First-principles data

Compound & Space group & Case & Method & Remark & Result & measured \\
\hline
tetragonal Co2Pt3Rh(101) surface & P4/mmm & 7.9 Å film & PBE & - & surface energy 2.02 J/m2 & - \\
rhombohedral AlBiInSb(11-20) surface & R3m & 6.9 Å film & SCAN & - & computed band gap 0.15 eV & - \\
rhombohedral Al2GaInO6 & R3 & - & PBEsol & - & volume 9.8 Å³/atom & - \\
trigonal Al4S2SeTe & P3m1 & Ge dopant on an Al site (site 3 of 4), 1 in 16 & LDA & doubtful: it includes the strain energy of another functional's geometry & substitution energy 1.03 eV & - \\
C40 Si2V(0001) surface & P6422 & 6.4 Å film & LDA & doubtful & work function 4.40 eV & Si2V (P6222): work function 3.2 eV (298 K) \\
rhombohedral MgY2 & R32 & neutral vacancy on the Y sublattice (next to 6 Mg and 6 Y), 24-atom cell & PBEsol & - & density of states within about 0.4 eV of the Fermi level 1.314 states/eV per atom & - \\
monoclinic Hf4Se10Zr & C2/m & free-standing 2D crystal, 2 layers & r2SCAN+D3(BJ) & - & ionization potential 5.89 eV & - \\
orthorhombic Br3CsPb(010) surface & Pnma & 9.0 Å film & PBE+D3(BJ) & - & ionization potential 5.80 eV & Br3CsPb (Pnma): ionisation energy 5.8 eV (film) \\
tetragonal CuMg(110) surface & P4mm & 4.4 Å film & PBEsol & doubtful & density of states within about 0.2 eV of the Fermi level 0.424 states/eV per atom & - \\
trigonal BrGeI & P3m1 & free-standing 2D crystal, 3 layers & rev-vdW-DF2 & doubtful & ionization potential 5.36 eV & - \\
trigonal AlAs4Ga3(11-20) surface & P3m1 & 4.0 Å film & HSE06+D3(BJ) & - & computed smallest direct gap 2.538 eV & Ga0.75Al0.25As (alloy, F-43m): band gap 1.81 eV (film, 300 K, direct, reflectivity) \\
rhombohedral Na2NbO6Ta(11-20) surface & R-3 & 8.3 Å film & MACE-MPA-0 (machine-learned potential) & - & surface energy 1.02 J/m2 & - \\
1T-NbSe2 & P-3m1 & Bi dopant on a Nb site, 25% Bi & r2SCAN+D3(BJ) & - & density of states within about 0.4 eV of the Fermi level 0.396 states/eV per atom & - \\
Heusler GaLiPd2 & - & neutral vacancy on the Ga sublattice, 32-atom cell & LAK & doubtful & density of states within about 0.4 eV of the Fermi level 0.282 states/eV per atom & - \\
tetragonal In4Pb3Sn & I-42m & - & PBEsol & - & density 8.812 g/cm³; mean distance to the nearest neighbour 3.021 Å; lattice constant a 8.414 Å; lattice constant c 6.387 Å; mean distance from Sn to its 6 nearest neighbours 3.027 Å; mean distance from Pb to its 6 nearest neighbours 3.164 Å & - \\
Ti3CN2 & P-3m1 & (10-10) surface, 5.2 Å film & PBE & - & density of states within about 0.2 eV of the Fermi level 0.509 states/eV per atom & - \\
rhombohedral GeN2Zn(11-20) surface & R3m & 9.7 Å film & HSE06+D3(BJ) & - & ionization potential 6.07 eV & - \\
Hg2ZnCdTe4 & I-42m & - & SevenNet-l3i5 (machine-learned potential) & - & shear modulus (Hill average) 13.55 GPa; Young's modulus (Hill average) 36.10 GPa; highest zone-centre vibration of the computed cell 162.4 cm⁻¹; energy of mixing from HgZnTe2 and HgCdTe2 in the P-4m2 structure -0.534 meV/atom; Poisson's ratio (Hill average) 0.332; longitudinal speed of sound in a polycrystal 2.882 km/s & - \\
tetragonal Al5Cu2NbRh5Ti & P4mm & - & SevenNet-0 (machine-learned potential) & - & shear modulus (Hill average) 29.31 GPa; Young's modulus (Hill average) 82.77 GPa; elastic constant C11 180.4 GPa; elastic constant C12 147.4 GPa; elastic constant C13 143.4 GPa; elastic constant C33 183.3 GPa & - \\
monoclinic Al3Cu & C2/m & - & PET-OMAD-S (machine-learned potential) & - & formation energy -0.04 eV/atom & - \\
white tin (Sn) & - & (100)-oriented surface, 14.6 Å film & PET-OMat-S (machine-learned potential) & - & surface energy 0.37 J/m2 & Sn (I41/amd): mean surface energy 0.685 J/m² (solid-vapour, at the melting point) \\
zircon-type O4SiTh(110) surface & - & 10.1 Å film & HSE06 & - & computed smallest direct gap 5.812 eV & - \\
rhombohedral STeW & R3m & free-standing 2D crystal, 1 layer & PET-MAD-S 1.6+D3(BJ) (machine-learned potential) & - & cleavage energy 0.48 J/m2 & - \\
orthorhombic CoFe2Ni(100) surface & Imm2 & 3.7 Å film & LDA & - & work function 4.23 eV & - \\